Compound; Symmetry; System; Functional; Remark; Result; experimental value
ThPt₂Si₂; I4/mmm; biaxially strained by -3.6% in the (100) plane; DFT-LDA; -; volume 16.8 Å^3/atom; -
Zr₃O; R32; -; DFT (PBE); -; "calculated density 6.665 g/cm³; average nearest-neighbor distance 2.273 Å; a-axis length 5.654 Å; lattice parameter c 31.28 Å; shortest interatomic distance involving Zr 2.272 Å"; -
MgZnW2O6; R3; -; r2SCAN meta-GGA; -; near-Fermi-level density of states (DOS, window half-width ≈ 0.2 eV) 0.518 states/eV per atom; -
Li₂TaTe₂; P-4m2; constrained to the Li₂VTe₂ lattice; DFT (PBEsol); -; near-Fermi-level density of states (DOS, window half-width ≈ 0.2 eV) 1.221 states/eV per atom; -
MnCoPt₃Pd₃; P-4m2; -; r2SCAN meta-GGA; doubtful: it includes the strain energy of another functional's geometry; formation energy -0.27 eV/atom; -
PtAuZn₂Ge₂; R3m; -; DFT (PBEsol); -; computed band gap 0.00 eV; -
GeIn2S2Te2; Imm2; -; DFT-LDA; doubtful: it includes the strain energy of another functional's geometry; formation energy -0.24 eV/atom; -
A15 V₃Sn; Pm-3n; biaxially strained by +1% in the (001) plane; PET-OMat-S (machine-learned potential); -; volume 15.4 Å^3/atom; unstrained V3Sn (Pm-3n): volume = 15.23 Å³/atom (diffraction)
2H-MoTe₂; -; at 0.5 gigapascals; DFT (PBEsol); -; electron effective mass 0.47 m₀; -
Cs₂SnBr₆; Fm-3m; constrained to the Cs₂SnI₆ lattice; r2SCAN meta-GGA; without LO-TO splitting; highest Γ-point phonon frequency 200 cm-1; -
Ru₃Ir; Pmm2; biaxially strained by +4.5% in the (001) plane; revTPSS; doubtful; Fermi velocity averaged over the Fermi surface 4.835 10⁵ m/s; -
CsCl-type YAu; -; -; WC; -; "near-Fermi-level density of states (DOS, window half-width ≈ 0.2 eV) 0.606 states/eV per atom; Fermi velocity averaged over the Fermi surface 6.109 10⁵ m/s; isotropically averaged Drude plasma energy 5.398 eV; bulk resistivity × MFP, directional mean 11.74 10⁻¹⁶ Ω m²"; -
MoReTe₄; C2/m; +1.2% [010] uniaxial strain; rev-vdW-DF2; -; volume 25.4 Å^3/atom; -
BaGdSi₄N₇; P6₃mc; -; PBE+U; -; volume 12.5 Å^3/atom; -
Mn; Im-3m; -; RPBE; "not the ground state; doubtful: the cell isn't fully relaxed"; "near-Fermi-level density of states (DOS, window half-width ≈ 0.2 eV) 2.292 states/eV per atom; Fermi velocity averaged over the Fermi surface 2.952 10⁵ m/s; Voigt–Reuss–Hill shear modulus 47.98 GPa; isotropic Young's modulus in the Voigt–Reuss–Hill (VRH) scheme 135.1 GPa; single-crystal elastic constant C11 247.7 GPa; single-crystal elastic constant C12 241.8 GPa"; "Mn (I-43m): Young's modulus = 191 GPa (293 K, annealed); Mn (α, I-43m): shear modulus = 79.5 GPa"
ZrNbF₆; Fm-3m; -; DFT (PBE); -; volume 18.2 Å^3/atom; -
PtTe2; -; sheet; DFT (PBE); without LO-TO splitting; highest Γ-point phonon frequency 175 cm-1; -
AuCuNiSn; F-43m; -; DFT-LDA; -; "near-Fermi-level density of states (DOS, window half-width ≈ 0.2 eV) 0.469 states/eV per atom; Fermi velocity averaged over the Fermi surface 7.009 10⁵ m/s"; -
Cr₃AuZn₂; P-3m1; -; DFT (PBEsol); -; volume 14.7 Å^3/atom; -
LuAgSeTe; R3m; -; RPBE; -; harmonic average of the effective mass of holes over crystal directions 0.232 m₀; -
Fe₃Si; Fm-3m; -; SevenNet-l3i5 (machine-learned potential); -; volume 11.0 Å^3/atom; volume = 11.24 Å³/atom (diffraction)
AgIn₄AuSn₄; C2; biaxially strained by +1.6% in the (010) plane; DFT (PBEsol); -; direction-averaged in-plane stress σip (positive for tension) 0.677 GPa; -
CuPt-ordered InGaSb₂; R3m; -; PBE+D3(BJ); without LO-TO splitting; highest Γ-point phonon frequency 203 cm-1; -
Au₂Pb; Fd-3m; biaxially strained by -1.6% in the (001) plane; PET-OMAD-S (machine-learned potential); -; volume 20.8 Å^3/atom; unstrained Au2Pb (Fd-3m): volume = 20.75 Å³/atom (diffraction)
In₅Ga₃P₈; C2; -; DFT (PBEsol); -; volume 22.4 Å^3/atom; -
wurtzite ZnTe; P6₃mc; -2% [0001] uniaxial strain; DFT (PBEsol); -; "a-axis length 4.299 Å; lattice parameter c 6.903 Å; calculated density 5.802 g/cm³; average nearest-neighbor distance 2.609 Å; minimum distance from Zn to its nearest neighbors 2.609 Å; longest Zn bond length in the first coordination shell 2.621 Å"; "unstrained ZnTe (hexagonal high-temperature form, P63mc): a = 4.31, c = 7.09 Å (high-temperature form, above 430 C); unstrained ZnTe (zincblende, F-43m): density = 5.72 g/cm³ (300 K)"
HfBr₂; -; 2D form; HSE06 hybrid DFT; -; computed Eg (direct) 1.475 eV; -
Mn₃RhN; Pm-3m; -; DFT-LDA; doubtful: a missing or small moment may come from starting with too little spin, or none; volume 10.0 Å^3/atom; -
Cu2CdSnO4; P-3m1; -; HSEsol; -; net spin moment 0.07 Bohr magnetons per atom; -
wurtzite GaP; P63mc; +4.5% biaxial strain in the (11-20) plane, other dimensions held; DFT (PBEsol); -; lowest ω_opt(Γ) (< 0 if imaginary) 79.63 cm-1; -
TaReS₃Se; P3m1; -; PBE+D3(BJ); -; net spin moment 0.03 Bohr magnetons per atom; -
WMoS₄; R3m; (0001) biaxial strain, ε∥ = +2.4%, ε⊥ = 0; PBE+D3(BJ); -; "harmonic average of the effective mass of holes over crystal directions 0.612 m₀; E_strain 17.42 meV per atom; direction-averaged in-plane stress σip (positive for tension) 6.588 GPa"; -